DFT results

With DFT-LDA, we obtain for IrCoAl2 (No. 123) (+1.6% uniaxial deformation along [100]) a net spin moment of 0.00 Bohr magnetons per atom. With GGA-PBE, we obtain for ordered Ge1.5Si1.5N4 (No. 9) (biaxial ε∥ = +1.2%, (001) plane) a longest N bond length in the first coordination shell of 1.891 Å and a relative change in the (001) interplanar spacing of -0.672 %. Calculations on ordered YSc0.5In0.5N2 (No. 10) (biaxial ε∥ = -2.4%, (001) plane) with GGA-PBEsol yield an a of 5.606 Å, a lattice parameter b of 3.264 Å, a c-axis length of 5.868 Å, a mass per unit volume of 6.468 g/cm³, an average distance from each atom to its closest neighbor of 2.301 Å and a minimum distance from N to its nearest neighbors of 2.273 Å. Calculations on InGa2Sb3 (No. 156) with GGA-PBEsol yield a mass per unit volume of 5.601 g/cm³, an average distance from each atom to its closest neighbor of 2.692 Å, an a of 4.409 Å, a c-axis length of 21.82 Å and a ⟨d⟩ from the Sb site to its 4 NNs of 2.711 Å. With EAM (force field), we obtain for Zr6CoAl2 (P-62m) (remark: doubtful: it relaxed to a cell whose proportions differ from the given one's by over 8%) a volume per atom of 20.5 Å^3/atom. With GFN1-xTB (tight binding), we obtain for GeSi5C6 (No. 156) an average electron effective mass of 0.43 m_e. Calculations on rock-salt CdS (Fm-3m) with WC yield a bulk modulus K of 90 GPa. Experimentally, CdS (P63mc) has a bulk modulus of 60.7 GPa. Calculations on sodium ferrite (No. 12) (biaxial ε∥ = +1%, (100) plane) with WC+U yield a largest single-site spin moment (m_max) of 4.168 μB. Experiment gives unstrained NaFeO2 (β, Pna21) an ordered moment of 4.2 μB (for Fe, 290 K). Calculations on Ta5WN3 (Cm) (-2% biaxial strain in the (100) plane) with PET-OMAD-S (machine-learned potential) yield an E_strained − E_unstrained of 14.94 meV/atom and a mean in-plane stress σ∥ (positive = tensile) of -9.905 GPa. Calculations on Hf4Nb (No. 164) with DFT-LDA yield an E_form of 0.10 eV atom⁻¹. With DFT-LDA, we obtain for cubic BaSnO3 (Pm-3m) (on the lattice of PbSnO3) a G_Hill of 118.2 GPa, a Young's modulus (Voigt–Reuss–Hill average) of 298.3 GPa, a C11 of 385.0 GPa, a C12 of 121.0 GPa and a C44 of 109.8 GPa. Measurements on unstrained BaSnO3 (Pm-3m) find a Young's modulus of 244 GPa (ceramic, 298 K, 95% dense). Measurements on unstrained BaSnO3 (cubic, Pm-3m) find a shear modulus of 99.9 GPa (ceramic). With GGA-PBE, we obtain for RuRh (No. 166) (remark: doubtful: the average over energy may be far from the value at the Fermi level itself, and can even change the other way) a DOS near EF (about ±0.2 eV) of 1.062 states/eV per atom. With GGA-PBEsol, we obtain for ordered Mg0.5Zn0.5Se (No. 156) (12% unlike-species pairs, P3m1 ordering) an E_form of -0.90 eV atom⁻¹. With LAK, we obtain for a two-dimensional crystal of silicon phosphide (biaxial in-plane strain ε = +1%) a calculated E_gap of 2.18 eV. With r²SCAN+SOC, we obtain for ordered KTa0.5Nb0.5O3 (No. 123) (+4.5% uniaxial deformation along [100]) an E_strained − E_unstrained of 28.68 meV/atom and a uniaxial stress (+ tensile, − compressive) of 15.02 GPa. Calculations on ordered W0.5Mo0.5SeTe (No. 187) (under biaxial strain of +1.5% in the (0001) plane, other dimensions fixed) with PBE+D3(BJ) yield a calculated E_gap of 0.38 eV.